formula  space group  case  functional  remark  result  experimental value
hexagonal MoO3  P6/mmm, no. 191  -  hybrid DFT (HSE06)  -  calculated band-gap energy 0.8 eV  MoO3 (Pnma): optical gap 3.05 eV (approximate)
tetragonal MoO2 (100) surface  -  11.7 Å film  optB88-vdW  -  magnetic moment per atom 0.6 μB per atom  -
trigonal SnSSe  P3m1, no. 156  neutral vacant Se site (Va_Se) (site 2 of 2), 24-atom cell  PBE+D3(BJ)  -  mean outward displacement of first-shell atoms from the defect site 0.000 angstrom; displacement d_max of the most displaced host atom 0.645 angstrom  -
orthorhombic CaMgScGe2  Cmmm, no. 65  -  PET-OMat-S (machine-learned potential)  -  modulus of rigidity (Hill average) 45.29 GPa; Hill-averaged Young's modulus 108.6 GPa; ω_max(Γ) of the simulation cell 267.3 cm-1  -
TiN (001) surface  -  10.6 Å film  DFT (PBE)  -  specific surface energy 1.3 J/m2  -
FeB4  Pnnm  (010) surface, 5.3 Å film  DFT (r2SCAN)  doubtful: it includes the strain energy of another functional's geometry  specific surface energy 3.8 J/m2  -
monoclinic Cu3In2AlO6 (100) surface  C2/m, no. 12  21.4 Å film  DFT-LDA  doubtful: the gap is so narrow that the bands may be crossed or inverted  calculated Eg^dir 0.047 eV  -
Li2BrCl  Imma  I substituting for Br (site 1 of 2), 1 in 8  WC  doubtful: it includes the strain energy of another functional's geometry  substitutional energy 0.9 eV  -
tetragonal rutile SnO2  -  neutral interstitial Li atom (Li_i), 24-atom cell, O-rich  SevenNet-0 (machine-learned potential)  -  ΔEf -1.0 eV  -
zinc-blende AlP  F-43m  (110) surface, 9.7 Å film  HSE06@PBE  -  VBM depth below vacuum 6.2 eV  -
trigonal Cd2Hg2SeTe3 (11-20) surface  P3m1, no. 156  9.1 Å film  AM05  -  conduction band minimum below the vacuum level 4.0 eV  -
spinel ZnCr2S4  -  -  DFT (PBE)  -  V/N 18 Å^3/atom  volume 17.78 Å³/atom (diffraction)